The (001) surface of rutile TiO2 (P42/mnm) (5.9 Å film) was studied in vdW-DF, where its ionization energy equals 6.79 eV. When it is measured, the ionisation energy is 7.36 eV (single crystal, (001) face, photoelectron spectroscopy). A sheet of rhombohedral Bi2Se3 (R-3m) (3 layers) was studied in optB88-vdW, where its ionization energy equals 5.75 eV.